LuYAl2O6 [R32] | PBE | formation energy: -3.31 eV/atom
Cu4ScGa3O8 [P-3m1] | PBEsol | volume: 11.4 Å³/atom
lutetium aluminum oxide LuAlO3 [P63/mmc], -0.5% isotropic strain within the (10-10) plane | HSE06@PBE | theoretical smallest direct gap: 5.865 eV
W3V2C2N3 [Pm], fixed Nb2W3C2N3 cell | AM05 | density of states within about 0.2 eV of the Fermi level: 0.227 states/eV per atom
Zn2SSe [P3m1], +1% uniaxial strain along [11-20] | HSE06@PBE | theoretical band gap: 2.35 eV
antiperovskite PdMn3N | PBEsol (remark: not the ground state) | volume: 11.5 Å³/atom [measured: volume = 12.60 Å³/atom (diffraction)]
lanthanum yttrium scandium oxide La2YScO6 [P3m1] | PBE | electron effective mass: 1.36 m_e
ordered Si0.25Ge0.75C [P-43m], -1.5% isotropic strain within the (111) plane | HSE06@PBE | theoretical band gap: 2.46 eV
gallium nitride GaN | PBE | volume: 11.8 Å³/atom [measured: volume = 11.52 Å³/atom (diffraction)]
Ag2AuSn [Fm-3m] | MACE-MPA-0 (machine-learned potential) | lowest optical phonon at the zone centre (negative if imaginary): 72.00 cm⁻¹
Rh-Co compound RhCo6 [Cmcm] | PBEsol | volume: 11.6 Å³/atom
titanium hafnium niobium carbide Ti2Hf3Nb2C7 [Imm2], P = 20 GPa | PBE | density of states within about 0.4 eV of the Fermi level: 0.233 states/eV per atom
zinc tin oxide Zn2Sn3O8 [P63mc], -2% isotropic strain within the (0001) plane | HSE06@PBE | theoretical smallest direct gap: 3.439 eV
LiO4I [I41/a] | revPBE (remark: doubtful: it includes the strain energy of another functional's geometry) | formation energy: -0.35 eV/atom
SrFe2TiO6 [P4/mmm] | LDA (remark: doubtful) | density of states within about 0.2 eV of the Fermi level: 0.676 states/eV per atom | spin polarisation near the Fermi level: -73.68 % | largest spin moment on one atom: 2.336 μB
TiSn2S3Se3 [P3m1] | LDA (remark: doubtful: it includes the strain energy of another functional's geometry) | formation energy: -0.68 eV/atom
GaIn2PAs2 [Imm2] | MACE-MPA-0 (machine-learned potential) | shear modulus (Hill average): 25.66 GPa | Young's modulus (Hill average): 67.19 GPa | Poisson's ratio (Hill average): 0.309 | Vickers hardness (empirical estimate): 3.875 GPa | longitudinal speed of sound in a polycrystal: 4.315 km/s | transverse speed of sound in a polycrystal: 2.268 km/s
bismuth selenide BiSe3 [R3m] | PBE+D3(BJ) | volume: 25.3 Å³/atom
ordered PtGe0.5Si0.5 [Pmc21], -0.75% uniaxial deformation along [010] | LDA | density of states within about 0.4 eV of the Fermi level: 0.249 states/eV per atom | energy relative to the unstrained cell: 0.603 meV/atom | uniaxial stress, positive in tension: -1.364 GPa
2H-ZnS, +2% isotropic strain within the (10-10) plane | LDA | theoretical smallest direct gap: 1.587 eV [measured: unstrained ZnS (2H, P63mc): band gap = 3.91 eV (2 K, gap at Gamma)]
MnCdSSe [P3m1], ferromagnetically ordered | PBE+D2 | magnetic moment: 1.25 μB/atom
cubic HgCsCl3, -0.75% uniaxial deformation along [110] | r²SCAN | theoretical band gap: 0.00 eV
Pt-Li compound Pt7Li [Fm-3m] | PBEsol | Poisson's ratio (Hill average): 0.333 | longitudinal speed of sound in a polycrystal: 4.415 km/s | transverse speed of sound in a polycrystal: 2.211 km/s | elastic Debye temperature: 302.3 K
HfGeSi2O8 [P2] | r²SCAN | formation energy: -2.72 eV/atom